Simulation summary

[LDA] HgB2C8N8 (space group P-3m1), neutral B vacancy defect, 38-atom host supercell: calculated widest gap near the Fermi level = 2.063 eV
[HSE06] r-BN (space group R3m): calculated widest gap near the Fermi level = 5.410 eV, calculated gap between filled and empty levels = 5.410 eV; vs measured: optical gap 5.95 eV (3-layer polytype, 8 K, micro-photoluminescence)
[HSE06] ordered Mg0.5Hg0.25Zn0.25Te (space group P-4m2): calculated widest gap near the Fermi level = 1.808 eV, calculated gap between filled and empty levels = 1.808 eV
[revM06] stannite Cu2CdSnS4 (space group I-42m) (remark: doubtful): calculated widest gap near the Fermi level = 2.675 eV; vs measured: band gap 1.45 eV